Q: What does optB88-vdW give for Ba2BiTaO6 (R-3)?
A: The average volume per atom is 16.2 Å³/atom.

Task: estimate the DFT-PBEsol result for Mg2Zr3TiO10 (Cm).
Answer: ε∞ (isotropic average) 4.258 and polarization-averaged long-wavelength refractive index 2.064

Task: estimate the DFT-PBEsol result for Ra2MgSeO6 (Fm-3m).
Answer: wavenumber of the lowest-lying optical phonon at the Brillouin zone centre (negative if imaginary) 108.4 cm-1

Q: What does DFT-PBEsol give for ZnV2O6 (Amm2) (-1% biaxial strain in the (001) plane)?
A: The average volume per atom is 14.7 Å³/atom.
Measurements on unstrained ZnV2O6 (C2) find a volume of 11.07 Å³/atom (diffraction).

Q: What does vdW-DF2 give for CaTc2O8 (P-3m1)?
A: The arithmetic mean of the Voigt and Reuss shear moduli is 10.74 GPa, the E_Hill is 26.27 GPa, the elastic modulus C11 is 63.49 GPa, the elastic modulus C12 is 24.10 GPa and the elastic modulus C13 is 12.17 GPa.

Q: What does HISS give for Cu2NiO2 (R-3m) (remark: doubtful: it relaxed to a cell whose proportions differ from the given one's by over 8%)?
A: The magnetization M is 0.38 μB/atom.

Task: estimate the DFT-r2SCAN result for KNa5H4F2 (Cmmm).
Answer: direction-averaged hole mass mh (harmonic mean) 1.492 m_0, maximum zone-centre vibrational frequency of the computational cell 980.1 cm-1 and mixing enthalpy with respect to I4/mmm K3H2F and I4/mmm Na3H2F 32.58 meV per atom

Task: estimate the DFT-r2SCAN result for Sr2CaTe3 (P-3m1).
Answer: elastic modulus C13 24.83 GPa, elastic modulus C33 60.31 GPa, elastic modulus C44 29.92 GPa, VRH Poisson's ratio 0.235, longitudinal acoustic velocity (polycrystalline average) 3.841 km/s and transverse elastic wave velocity in the polycrystal 2.260 km/s

Task: estimate the TASK result for Rb3InH6 (Fm-3m).
Answer: direction-averaged hole mass mh (harmonic mean) 1.761 m_0

Q: What does DD-RSH-CAM give for HfTi2SiC4 (P3m1) (+1.6% biaxial strain in the (0001) plane)?
A: The computed VBM–CBM gap is 1.42 eV.

Q: What does PET-MAD-S 1.6 (machine-learned potential) give for InGaAl2N4 (Pmm2)?
A: The enthalpy of formation is -0.97 eV/atom.

Q: What does rSCAN give for Ca2SnSe2S (Imm2)?
A: The average volume per atom is 25.8 Å³/atom.

Task: estimate the DFT-r2SCAN result for ScNbO4 (I4_1/a).
Answer: enthalpy of formation -3.38 eV/atom

Task: estimate the HSE06+BSE result for CaSnN2O8 (C2/m).
Answer: binding energy of the first direct exciton 0.942 eV and n_BSE(589 nm) 1.849

Q: What does DFT-HSE06 give for TaAlSi (Fdd2) (remark: without LO-TO splitting)?
A: The highest optical phonon frequency at Γ is 420 cm-1.

Task: estimate the r2SCAN+D3(BJ) result for Zn7S6Se (R3m).
Answer: enthalpy of formation -1.00 eV/atom

Q: What does MACE-MPA-0 (machine-learned potential) give for SrZn2Ag3 (P6/mmm)?
A: The arithmetic mean of the Voigt and Reuss shear moduli is 23.53 GPa, the E_Hill is 61.21 GPa, the elastic modulus C11 is 77.53 GPa, the elastic modulus C12 is 31.34 GPa, the elastic modulus C13 is 39.39 GPa and the elastic modulus C33 is 89.07 GPa.

Q: What does DFT-r2SCAN give for Ca3SeC3 (Cmmm)?
A: The enthalpy of formation is -0.78 eV/atom.

Task: estimate the DFT (LDA) result for GaB2N2P (I-4m2).
Answer: average volume per atom 9.3 Å³/atom

Q: What does MACE-MPA-0 (machine-learned potential) give for Co2Al2Si (P-3m1) (+1% uniaxial strain along [0001])?
A: The strain energy is 1.099 meV per atom and the uniaxial normal stress (compression negative) is 2.682 GPa.

Q: What does DFT-r2SCAN give for LuGa3Al2 (P-3m1) (remark: doubtful: two programs disagree under PBEsol)?
A: The ρ0λ along c is 30.57 10⁻¹⁶ Ω m².

Task: estimate the DFT-PBEsol result for MgZn4Se3Te2 (Cm) (+1% biaxial strain in the (001) plane).
Answer: average volume per atom 25.5 Å³/atom

Task: estimate the DFT-r2SCAN result for CuMg2As2O8 (P-1).
Answer: mass density 4.169 g/cm^3, average nearest-neighbor distance 1.748 angstrom, a-axis lattice constant 5.060 angstrom, lattice parameter b 5.334 angstrom, lattice constant c 6.620 angstrom and Mg-site bond length averaged over the 5 nearest neighbours 2.040 angstrom

Q: What does HSE03 give for AgPSe (Pnma)?
A: The computed VBM–CBM gap is 0.00 eV.